[DFT (r2SCAN)] tetragonal NiSiP2 in P-4m2, tetragonal, neutral silicon on the phosphorus site, 32-atom cell, μi = μi(pure element): E_f = 1.1 eV
[DFT (LDA)] hexagonal MoCo5(10-10) in P-62m, hexagonal, t_film = 11.3 Å (remark: doubtful: it includes the strain energy of another functional's geometry): surface energy = 3.7 J/m2
[hybrid DFT (HSE06)] orthorhombic Hf3Co2Si2Ge in Cmc2_1, orthorhombic: density of states within about 0.4 eV of the Fermi energy = 0.467 states/eV per atom, mixing energy relative to Hf3Co2Si3 and Hf3Co2Ge3 in the Cmcm structure = 27.83 meV/atom
[hybrid DFT (HSE06)] InAlNSb in P3m1, (11-20) surface, 7.8 Å film: calculated electronic band gap = 0.4 eV
[DFT (r2SCAN)] Mg14NiSn in Amm2: density of states within about 0.4 eV of the Fermi energy = 0.373 states/eV per atom
[r2SCAN+SOC] modified-fluorite RuO2, ruthenium-site palladium, 1 of 8 replaced: substitution energy = 1.8 eV
[DFT-PBEsol] tetragonal BaNb4O6 in P4/mmm, tetragonal: volume per atom = 13 A^3/atom
[MACE-MPA-0+D3(BJ) (machine-learned potential)] tetragonal InAsO4 in I4_1/amd, tetragonal: C44 = 53.69 GPa, Poisson's ratio (Hill) = 0.338, aggregate compressional wave velocity VP = 5.954 km s⁻¹, shear sound speed (polycrystalline) = 2.949 km s⁻¹, Debye temperature derived from elastic moduli = 425.1 K
[hybrid DFT (HSE06)] CuAl4 in R-3m, (10-11) surface, 4.9 Å film (remark: doubtful: it includes the strain energy of another functional's geometry): surface energy = 0.9 J/m2
[hybrid DFT (HSE06)] NbNi4 in Imma, (001) surface, 18.3 Å film: work function Φ = 4.6 eV
[r2SCAN+SOC] monoclinic Y6Si2PTe3 in C2/m, monoclinic: density of states within about 0.4 eV of the Fermi energy = 0.232 states/eV per atom
[optPBE-vdW] hexagonal BaAu5 in P6/mmm, hexagonal (remark: doubtful: it includes the strain energy of another functional's geometry): heat of formation = -0.4 eV atom⁻¹
[DFT-PBEsol] orthorhombic MoRuAl4(0 1 0) in Cmmm, orthorhombic, t_film = 16.9 Å: work function Φ = 3.8 eV
[DFT-PBEsol] RaWF6 in R-3m, (11-20) surface, 3.8 Å film: work function Φ = 3.3 eV
[hybrid DFT (HSE06)] Sr2Ag3Zn in Fmmm, Ga substituting for Zn, 1 in 6: substitution energy = -0.2 eV
[DFT (r2SCAN)] PtSe2, 2D form: ionisation energy = 6.0 eV
[PBEsol+D3(BJ)] monoclinic Ge3As2P in C2/m, monoclinic, 2D form, 1L (remark: doubtful: it includes the strain energy of another functional's geometry): heat of formation = 0.2 eV atom⁻¹
[LC-ωPBE] trigonal Se in P3_121, trigonal, substitutional magnesium atom, dopant: Mg, 3.7%: calculated widest band gap in the vicinity of the Fermi level = 5.860 eV, calculated ε(lowest unoccupied) − ε(highest occupied) = 5.860 eV [measured: undoped Se (P3121): band gap = 1.85 eV]
[PBEsol+DMFT] B2 RuAl in Pm-3m, Gd substituting for Ru, 12.5% Gd: maximum dynamically screened moment of a d shell in the paramagnetic state = 0.113 Bohr magnetons, largest unscreened (instantaneous) d-shell local moment = 1.450 Bohr magnetons
[MEAM (force field)] orthorhombic Pd4Cu5(0 0 1) in Immm, orthorhombic, t_film = 10.6 Å: surface energy = 1.8 J/m2
[hybrid DFT (HSE06)] rhombohedral Au2CuZn4 in R-3m, rhombohedral, neutral vacancy on the copper sublattice, 28-atom cell, μi = μi(pure element) (remark: doubtful: it includes the strain energy of another functional's geometry): E_f = 0.5 eV
[DFT-PBEsol] rhombohedral BaNiF6 in R-3m, rhombohedral: heat of formation = -2.5 eV atom⁻¹
[vdW-DF-C09] monoclinic In4AlPAs4 in Cm, monoclinic, neutral aluminum on the indium site (site 4 of 4), 30-atom cell, μi = μi(pure element) (remark: doubtful: it includes the strain energy of another functional's geometry): E_f = -0.6 eV
[DFT (r2SCAN)] monoclinic Sr2ZnPAs in P2_1/m, monoclinic: heat of formation = -1.1 eV atom⁻¹
[DFT (r2SCAN)] trigonal Fe2Co3Ge(10-10) in P-3m1, trigonal, t_film = 10.3 Å: magnetic moment = 1.8 Bohr magnetons per atom
[PET-OMat-S (machine-learned potential)] monoclinic FePtCo2Mn8 in Pm, monoclinic: heat of formation = 0.0 eV atom⁻¹
[HSE03] IrRh2Al3 in P4/mmm, neutral Ir vacancy, 24-atom cell: density of states within about 0.4 eV of the Fermi energy = 0.244 states/eV per atom
[DFT-PBEsol] monoclinic CsHF in C2/m, monoclinic, fluorine-site chlorine, 1 of 8 replaced: average distance from the dopant site to its nearest neighbor = 2.735 Å, lattice volume change on a per-atom basis = 8.231 %
[PET-OMat-S (machine-learned potential)] orthorhombic Ti3NSe in Cmcm, orthorhombic, selenium-site sulfur, 1 of 6 replaced: substitution energy = -0.7 eV
[DFT (r2SCAN)] tetragonal Ca2Ru3CoGe4 in P-4m2, tetragonal, neutral vacancy on the germanium sublattice (next to 1 Ge and 4 Ru), supercell size: 30 atoms (remark: doubtful: the average over energy may be far from the value at the Fermi level itself, and can even change the other way): density of states within about 0.4 eV of the Fermi energy = 0.541 states/eV per atom
[SOGGA] tetragonal BaLaRu2Ge2 in P4mm, tetragonal, ruthenium-site silver, 1 of 8 replaced (remark: doubtful: it includes the strain energy of another functional's geometry): substitution energy = 0.8 eV
[PET-OMat-S (machine-learned potential)] rhombohedral Ga7AlP4As4 in R3m, rhombohedral: shear modulus (VRH average) = 42.67 GPa, Young's modulus E in the Hill approximation = 105.6 GPa, C11 = 130.2 GPa, C12 = 39.00 GPa, C13 = 30.59 GPa, C33 = 141.9 GPa